First-principles data

DD-RSH-CAM predicts that AlGaO<sub>3</sub> (R3c) has a calculated min. direct gap of 7.573 eV. Measurements on AlGaO3 (alloy, R-3c) find a band gap of 6.45 eV (film, XPS energy-loss onset).
PET-OMAD-S (machine-learned potential) gives WCaO<sub>4</sub> (P2/c) a bulk modulus of 80 GPa. Experimentally, WCaO4 (tetragonal, I41/a) has a bulk modulus of 80.54 GPa (293 K, Hill average of measured adiabatic single-crystal elastic constants).
Stillinger-Weber (force field) gives ordered HgS<sub>0.5</sub>Te<sub>0.5</sub> (R3m) a lowest optical-branch frequency at the BZ center (negative for an imaginary mode) of 28.98 cm^-1.
optB88-vdW predicts that SnTiSe<sub>2</sub>Te<sub>2</sub> (C2/m) has an average volume per atom of 29.5 Å³/atom.
DFT (PBEsol) predicts that InHf<sub>2</sub>N (P6<sub>3</sub>/mmc) ((11-20) biaxial strain, ε<sub>∥</sub> = +3%, ε<sub>⊥</sub> = 0) has a calculated bandgap energy of 0.00 eV.
PET-OMat-S (machine-learned potential) gives LaAg3Al2 (P6/mmm) an average volume per atom of 20.5 Å³/atom. When it is measured, the volume is 20.21 Å³/atom (diffraction).
r2SCAN+D3(BJ) gives Pt<sub>3</sub>MgO<sub>8</sub> (R-3m) a formation energy per atom of -0.84 eV per atom.
PET-OMAD-S+D3(BJ) (machine-learned potential) gives 2H-SnS<sub>2</sub> ([1-100] axis strained uniaxially by -2%) an average volume per atom of 20.9 Å³/atom.
AM05 gives Au<sub>5</sub>Ag<sub>3</sub>V<sub>2</sub> (Amm2) an electronic DOS in a window of about ±0.4 eV centered on the Fermi energy of 0.778 states/eV per atom, a near-E<sub>F</sub> spin polarization of 0.06 % and a largest single-site spin moment (m<sub>max</sub>) of 0.069 Bohr magnetons.
MACE-MPA-0 (machine-learned potential) gives TaAlBa<sub>2</sub>O<sub>6</sub> (P4/mmm) an average volume per atom of 13.4 Å³/atom.
SOGGA predicts that AuSc<sub>5</sub> (C2/m) has an average volume per atom of 22.0 Å³/atom.
DFT (r2SCAN) gives brownmillerite In<sub>2</sub>Sr<sub>2</sub>O<sub>5</sub> (+1.2% (100) biaxial strain) an average volume per atom of 15.8 Å³/atom. When unstrained In2Sr2O5 (Ima2) is measured, the volume is 15.46 Å³/atom (diffraction).
DFT (PBEsol) predicts that PtRhMoW (Pmmm) has an electronic DOS in a window of about ±0.2 eV centered on the Fermi energy of 0.691 states/eV per atom, a mean carrier speed at the Fermi energy of 4.383 10⁵ m/s, a Hill shear modulus of 172.9 GPa, a Hill-averaged Young's modulus of 438.3 GPa, a direction-averaged Drude plasma frequency of 6.321 eV and a direction-averaged ρλ of 8.254 10⁻¹⁶ Ω m².
DFT (r2SCAN) gives Al<sub>3</sub>Ru<sub>2</sub> (I4/mmm) (sheared by +1.12% between the [100] and [001] axes) an electronic DOS in a window of about ±0.2 eV centered on the Fermi energy of 0.244 states/eV per atom, a strain energy per atom of 0.675 meV per atom and a shear stress σ<sub>s</sub> of 1.419 GPa.
WC gives Pt<sub>8</sub>VNb (Cmmm) an electronic DOS in a window of about ±0.2 eV centered on the Fermi energy of 1.028 states/eV per atom.
HSE12s gives Al<sub>2</sub>CuNi<sub>2</sub> (P3m1) an electronic DOS in a window of about ±0.2 eV centered on the Fermi energy of 0.407 states/eV per atom.